We ran r²SCAN on ordered Mg0.4Cd0.2Hg0.2Zn0.2Se (space group Cm) and found that its mean atomic volume is 26.6 Å3/atom.
We ran HSE06 on LiScAuGa (space group F-43m) (at the lattice parameters of LiScAuAl) and found that its theoretical Eg^dir is 1.454 eV.
When BaV2As2O11 (space group R-3m) (at the lattice parameters of BaTa2As2O11) is calculated with r²SCAN (remark: without LO-TO splitting), the ω_max(Γ) is 899 cm⁻¹.
When SrCd2O3 (space group Cmmm) (on the lattice of SrCu2O3) is calculated with PBEsol (remark: without LO-TO splitting), the ω_max(Γ) is 809 cm⁻¹.
When LiSrN (space group P42/mmc) is calculated with PBEsol, the mean atomic volume is 17.6 Å3/atom.
When Fr2TlInI3Br (space group Pm) is calculated with PBEsol, the effective mass of electrons is 0.40 m_e.
When Nb6Cu3Ag (space group Amm2) (-2.25% biaxial strain in the (010) plane, other dimensions held) is calculated with BLYP, the electronic DOS in a window of about ±0.2 eV centered on the Fermi energy is 0.586 states/eV per atom.
We ran r²SCAN+SOC on Zr2PtPd (space group Amm2) and found that its formation enthalpy is -0.96 eV atom⁻¹.
We ran r²SCAN+D3(BJ)+SOC on Cs2ThCl4Br2 (space group C2/m) and found that its formation enthalpy is -2.47 eV atom⁻¹.
We ran r²SCAN on CsInSe (space group C2/m) and found that its ε(0) is 9.2.
We ran r²SCAN on Ti4C2SnP (space group P-6m2) and found that its bulk resistivity at room temperature is 19.9 μΩ-cm.
We ran r²SCAN+D3(BJ) on HfNb3C4 (space group Cmmm) and found that its formation enthalpy is -0.83 eV atom⁻¹.
We ran SevenNet-0 (machine-learned potential) on MgV3N (space group Pm-3m) and found that its lowest optical phonon frequency at Γ (imaginary shown as negative) is 109.6 cm⁻¹.
When Si2CGe (space group P-4m2) (-0.5% strain applied along the [100] axis) is calculated with optB88-vdW, the electronic DOS in a window of about ±0.2 eV centered on the Fermi energy is 0.047 states/eV per atom.
We ran SevenNet-l3i5 (machine-learned potential) on ordered MgIn0.5Ga0.5 (space group P4/mmm) and found that its mean atomic volume is 21.4 Å3/atom.
We ran PBEsol on NiAs-type palladium monotelluride (+1.2% strain applied along the [1-100] axis) and found that its mean atomic volume is 21.1 Å3/atom. Experiment gives unstrained PdTe (P63/mmc) a volume of 21.17 Å³/atom (diffraction).
When InGaZnO4 (space group R3m) (-1% biaxial strain in the (11-20) plane) is calculated with PBEsol, the mean atomic volume is 11.5 Å3/atom.
When ordered In0.2Ga0.8P0.4As0.6 (space group R3m) is calculated with PBEsol, the formation enthalpy is -0.30 eV atom⁻¹.
We ran r²SCAN on HfNbIn (space group I4mm) and found that its basal-plane ρλ is 12.27 10⁻¹⁶ Ω m² and its ρ0λ along c is 18.12 10⁻¹⁶ Ω m².
When ScFeO3 (space group Amm2) is calculated with optB88-vdW (remark: not the ground state), the total magnetic moment per atom is 0.82 μB/atom.
We ran r²SCAN on In4NSbPAs (space group Cm) and found that its lattice parameter a is 13.73 Å, its lattice parameter b is 4.150 Å, its unit-cell parameter c is 7.243 Å, its ρ is 5.741 g/cm^3, its average distance from each atom to its closest neighbor is 2.422 Å and its conventional unit cell angle β is 100.7 °.
We ran r²SCAN on Sr2PbO4 (space group I4/mmm) and found that its lowest optical phonon frequency at Γ (imaginary shown as negative) is -39.95 cm⁻¹, its one-third of the trace of the high-frequency dielectric tensor is 4.230, its zero-frequency electronic refractive index (directional average) is 2.057 and its ne − no is -0.004.
When Cu2AgZn (space group P4mm) is calculated with LDA (remark: doubtful: it relaxed to a cell whose proportions differ from the given one's by over 8%), the mean atomic volume is 12.6 Å3/atom.
When SrTiPt (space group P4/nmm) (at the lattice parameters of SrHfPt) is calculated with r²SCAN, the bulk resistivity at room temperature is 37.9 μΩ-cm.
When CoPd3Ni8 (space group C2/m) is calculated with r²SCAN, the mean atomic volume is 11.8 Å3/atom.
When CuScSi2O6 (space group R32) is calculated with HSE06, the effective mass of electrons is 0.80 m_e.
We ran DD-r²SCANH on TlGeSbCl6 (space group P312) and found that its theoretical VBM–CBM gap is 4.19 eV.
When K2NaNbSe4 (space group I-42m) is calculated with HISS, the theoretical VBM–CBM gap is 2.72 eV.
When RbBrF2 (space group P63/mmc) (applied [0001]–[1-100] shear of +1.5%) is calculated with r²SCAN, the theoretical VBM–CBM gap is 3.40 eV.
We ran PBEsol on K2AlH5 (space group P4/mmm) and found that its formation enthalpy is -0.26 eV atom⁻¹.
We ran HSE06 on ordered Mg0.4Cd0.6S (space group R3m) (P = 0.5 GPa) and found that its theoretical Eg^dir is 2.738 eV.
When HfW2MoSi4 (space group Pm) is calculated with MACE-MPA-0 (machine-learned potential), the mean atomic volume is 14.9 Å3/atom.